Computed values

formula & symmetry & system & experiment & theory & remark & result \\
\hline
Bi3SbS4F4 & Pm & - & - & PET-MAD-S 1.6+D3(BJ) (machine-learned potential) & doubtful: the cell and its end members may not have kept one structure & energy of mixing from BiSF and SbSF in the Pnma structure 2.175 meV/atom \\
CuIn$_{4}$AlTe$_{8}$ (copper indium aluminum telluride) & #111 & - & - & HSE06 & - & calculated band gap 1.16 eV \\
KLuS$_{2}$ (potassium lutetium sulfide) & #166 & - & - & PET-OMAD-S (machine-learned potential) & - & lowest optical phonon at the zone centre (negative if imaginary) 92.51 cm⁻¹; mean lattice thermal conductivity at 300 K 2.547 W/(m K); lattice thermal conductivity across the c axis at 300 K 2.672 W/(m K); lattice thermal conductivity along the c axis at 300 K 2.298 W/(m K); mean lattice thermal conductivity at 300 K with a single isotope of each element 2.554 W/(m K) \\
InGa$_{2}$Al$_{3}$Sb$_{6}$ (indium gallium aluminum antimonide) & #156 & 1 GPa & - & HSE06 & - & lowest optical phonon at the zone centre (negative if imaginary) 29.96 cm⁻¹ \\
Pt$_{3}$MoSe$_{2}$Te$_{6}$ & #156 & - & - & rVV10 & - & volume 25.9 Å³/atom \\
trigonal Se & #152 & 2 GPa & Se (P3221) at ambient pressure: smallest direct gap 1.95 eV (at an unstated temperature) & LDA & doubtful: the gap is so narrow that the bands may be crossed or inverted & calculated smallest direct gap 0.092 eV \\
BSi$_{2}$Sb & #122 & in the BSi$_{2}$As lattice & - & r2SCAN & - & density of states within about 0.2 eV of the Fermi level 0.057 states/eV per atom \\
cubic double perovskite Sr$_{2}$AlTaO$_{6}$ & - & +3% (110) biaxial strain, out-of-plane dimension fixed & - & PET-OMat-S+D3(BJ) (machine-learned potential) & - & energy relative to the unstrained cell 26.49 meV/atom; mean in-plane stress, positive in tension 11.03 GPa \\
Hf-Os-Co-Ga compound HfOsCoGa & #216 & - & - & PBEsol & - & lowest optical phonon at the zone centre (negative if imaginary) 183.0 cm⁻¹ \\
Sc2SeTe & R-3m & - & - & r2SCAN & - & formation energy -1.57 eV/atom \\
TaP (tantalum phosphide) & #109 & - & - & HISS+SOC & - & volume 15.4 Å³/atom \\
Ti-Nb-Ni-Zn compound TiNbNi$_{2}$Zn$_{2}$ & #164 & +2% [1-100] uniaxial strain & - & r2SCAN+rVV10 & - & density of states within about 0.2 eV of the Fermi level 0.418 states/eV per atom; energy relative to the unstrained cell 3.755 meV/atom; uniaxial stress, positive in tension 4.500 GPa \\
Pt-Ag compound PtAg & #194 & - & - & HISS & - & density of states within about 0.2 eV of the Fermi level 0.298 states/eV per atom; mean Fermi velocity 11.30 10⁵ m/s \\
CaOs$_{2}$As$_{2}$ (calcium osmium arsenide) & #139 & - & - & PBEsol & - & calculated band gap 0.00 eV \\
hcp Au & P63/mmc & started as hcp & Au (Fm-3m): plasma energy 9.03 eV (Drude fit by eye to infrared optical constants), plasma energy 9.03 eV (by Drude fit to optical constants), plasma energy 9 eV (Drude, interband term separate) & PBEsol & - & density of states within about 0.2 eV of the Fermi level 0.298 states/eV per atom; mean Fermi velocity 12.89 10⁵ m/s; Drude plasma energy (mean over directions) 8.821 eV; Drude plasma energy (in the basal plane) 8.830 eV; Drude plasma energy (along c) 8.801 eV; resistivity times mean free path, ρλ (mean over directions) 8.297 10⁻¹⁶ Ω m² \\
LaIrH6 & R-3m & - & - & vdW-DF-cx & without LO-TO splitting & highest zone-center phonon 2092 cm-1 \\
FePbF$_{6}$ (iron lead fluoride) & #148 & - & - & HSE06 & - & formation energy -2.33 eV/atom \\
Pb$_{2}$CdI$_{6}$ (lead cadmium iodide) & #162 & - & - & rVV10 & without LO-TO splitting & highest zone-center phonon 114 cm-1 \\
Ba$_{2}$ZrPdO$_{6}$ (barium zirconium palladium oxide) & #225 & - & - & HSE06 & - & calculated smallest direct gap 2.804 eV \\
Ti-Nb compound TiNb$_{3}$ & #225 & - & - & RPA@r2SCAN & - & formation energy 0.04 eV/atom \\
Sb$_{2}$AlP$_{2}$As & #164 & - & - & optB86b-vdW & - & calculated band gap 0.00 eV \\
NbCoPtSi$_{2}$ (niobium cobalt platinum silicide) & #119 & - & - & PET-OMat-S (machine-learned potential) & - & shear modulus (Hill average) 71.66 GPa; Young's modulus (Hill average) 191.2 GPa; elastic constant C11 282.5 GPa; elastic constant C12 145.1 GPa; elastic constant C13 136.8 GPa; elastic constant C33 327.3 GPa \\
PdSeO$_{3}$ & #11 & (001) in-plane biaxial strain of -2.4% & - & r2SCAN+rVV10 & - & energy relative to the unstrained cell 2.248 meV/atom; mean in-plane stress, positive in tension -1.003 GPa \\
PbGe$_{2}$Cl$_{6}$ & #12 & - & - & optB86b-vdW & doubtful: it includes the strain energy of another functional's geometry & formation energy -1.03 eV/atom \\